When CuHf₄Si₄ (No. 12) is calculated with DFT-r2SCAN, the V/N is 16 Å³/atom. In the lab, it shows a volume of 16.43 Å³/atom (296 K, diffraction).
When LuO₆OsSr₂ (No. 14) is calculated with DFT-HSE06, the V/N is 13 Å³/atom.
When Ga₂GeO₅ (No. 2) is calculated with r2SCAN+rVV10, the V/N is 10 Å³/atom.
We ran DFT-r2SCAN on Sc3ZrIr3 (R-3) (no spin) and found that its V/N is 17 Å³/atom.
We ran r2SCAN+rVV10 on Bi₂Cs₂O₅ (No. 1) and found that its V/N is 22 Å³/atom.
When O₉Sc₄Sr₃ (No. 155) is calculated with r2SCAN+rVV10, the V/N is 14 Å³/atom.
We ran DFT-r2SCAN on Ca5Y3Mn3Ti5O24 (P1) and found that its V/N is 11 Å³/atom.
When HoNiAl2 (Cmcm) is calculated with DFT-r2SCAN, the V/N is 17 Å³/atom.
When AgIn₃Sb₂Te₂ (No. 115) is calculated with DFT-r2SCAN, the V/N is 35 Å³/atom.
We ran r2SCAN+rVV10 on O₄VZn₂ (No. 74) and found that its V/N is 10 Å³/atom.
We ran r2SCAN+U on CrO₃Y (No. 62) and found that its V/N is 11 Å³/atom.
We ran r2SCAN+U on Ni2Co(PO4)2 (P21) and found that its V/N is 11 Å³/atom.